Task: estimate the DFT-HSE06 result for LiAlC₄N₄ (P4̄3m).
Answer: electron band mass 1.80 m₀

Task: estimate the DFT-PBEsol result for an ultrathin sheet of indium monoselenide (uniaxially strained by +1.6% along a shortest lattice vector, transverse dimensions unchanged).
Answer: electron affinity (EA) 4.5 eV

Task: estimate the DFT-PBEsol result for NaSbV4O12 (P-1) (+1% biaxial strain in the (001) plane).
Answer: cell volume per atom 14 Å³ per atom

Q: What does DFT-PBEsol give for Rb2CuCrCl6 (P-3m1) (spins parallel)?
A: The net spin moment is 0.3 Bohr magnetons per atom.

Task: estimate the DFT-PBEsol result for ScPtAuAl (F-43m).
Answer: D(E) averaged from about 0.2 eV below to about 0.2 eV above E_F 0.461 states/eV per atom, average band velocity magnitude at E_F 7.192 10⁵ m/s, VRH shear modulus G 15.58 GPa, aggregate Young's modulus Y (VRH) 45.19 GPa, elastic stiffness constant C11 172.6 GPa and elastic stiffness constant C12 140.8 GPa

Q: What does DFT-r2SCAN give for the V-W-Sn compound V₄W₄Sn (Imm2) (8 GPa)?
A: The cell length a is 3.111 Å, the lattice parameter b is 9.215 Å, the cell length c is 9.300 Å, the calculated density is 13.18 g/cm³, the average nearest-neighbor distance is 2.591 Å and the shortest Sn–X distance (X in the first shell) is 2.718 Å.

Task: estimate the DFT-PBEsol result for alpha-NbPt₃ (-1% biaxial strain parallel to (001)).
Answer: cell volume per atom 15 Å³ per atom
When unstrained NbPt3 (P21/m) is measured, the volume is 15.35 Å³/atom (diffraction).

Q: What does HISS give for Fe₇InCN (F4̄3m) (remark: doubtful: the cells may be in different spin or electronic states, so their differences needn't come from the stated change)?
A: The D(E) averaged from about 0.4 eV below to about 0.4 eV above E_F is 0.272 states/eV per atom, the spin polarization ratio near the Fermi energy is -41.27 % and the highest spin moment of any atom is 3.132 Bohr magnetons.

Task: estimate the DFT-r2SCAN result for the Ta-Ru-Co compound TaRuCo₂ (I4/mmm) ((001) biaxial strain, ε_∥ = +1.6%, ε_⊥ = 0).
Answer: average nearest-neighbor distance 2.642 Å, shortest Ru–X distance (X in the first shell) 2.642 Å and maximum first-shell Ru–neighbour separation r_max 2.663 Å

Task: estimate the DFT (LDA) result for Zn3SiSe2F6 (P-3m1).
Answer: electron band mass 0.38 m₀

Q: What does AK13 give for L12 Pd3Sn (Pm-3m) (-1.5% biaxial strain in the (111) plane)?
A: The computed energy band gap is 0.0 eV.

Task: estimate the PET-OMat-S (machine-learned potential) result for scandium aluminum oxide (Sc₉Al₃O₂) (P3̄m1).
Answer: cell volume per atom 18 Å³ per atom

Q: What does DFT-PBEsol give for VGa (Cmcm) (remark: without LO-TO splitting)?
A: The top zone-centre optical mode is 315 cm⁻¹.

Q: What does r2SCAN+rVV10 give for Si₅H₁₀N₂Te₂ (C2/c) (6 GPa)?
A: The electron band mass is 0.88 m₀.

Task: estimate the DFT-PBEsol result for the Mn-Ni compound MnNi₇ (Fm3̄m) (4 GPa).
Answer: cell volume per atom 10 Å³ per atom

Q: What does DFT-r2SCAN give for CoPd2Zn (P4mm) (+0.75% biaxial strain in the (001) plane)?
A: The D(E) averaged from about 0.2 eV below to about 0.2 eV above E_F is 0.538 states/eV per atom, the average band velocity magnitude at E_F is 4.209 10⁵ m/s, the spin polarization ratio near the Fermi energy is -31.68 %, the highest spin moment of any atom is 1.942 Bohr magnetons, the orbital magnetic moment μ_L of the most magnetic species is 0.095 Bohr magnetons and the total energy per atom referenced to zero strain is 0.904 meV/atom.

Task: estimate the DFT-r2SCAN result for the Lu-Ni compound LuNi₂ (Fd3̄m) (lattice parameters set to ScNi₂ values).
Answer: average nearest-neighbor distance 2.560 Å and mean bond length between the Lu site and its 16 nearest neighbours 2.871 Å

Q: What does DFT-PBEsol give for the V-Rh compound V₇Rh (Im3̄m)?
A: The bulk modulus B_0 is 218 GPa.

Q: What does DFT-HSE06 give for AgIn₃As₂Te₂ (P4̄m2) (+1.5% shear deformation between [001] and [100]) (remark: doubtful: the gap is so narrow that the bands may be crossed or inverted)?
A: The computed energy band gap is 0.1 eV.

Q: What does DFT-PBEsol give for magnesium gallium phosphide (Mg₃Ga₂P₄) (C2/c) (6 GPa)?
A: The cell volume per atom is 18 Å³ per atom.

Task: estimate the SevenNet-0 (machine-learned potential) result for the Ag-Cu compound Ag₇Cu (Fm3̄m).
Answer: lowest zone-center optical phonon frequency (negative if imaginary) 45.60 cm⁻¹

Task: estimate the DFT-PBEsol result for the Mn-Rh-Cd compound MnRh₂Cd₄ (P4/mmm) (lattice parameters set to MnRh₂Ga₄ values).
Answer: Debye temperature from elastic constants 301.3 K

Q: What does r2SCAN0 give for Zn₂GePbP₄ (I4̄)?
A: The computed minimum direct band gap is 2.032 eV.

Task: estimate the rev-vdW-DF2 result for lead tin sulfide (Pb₂SnS₃) (Amm2) (uniaxially strained by -1.5% along [001]).
Answer: electron band mass 0.21 m₀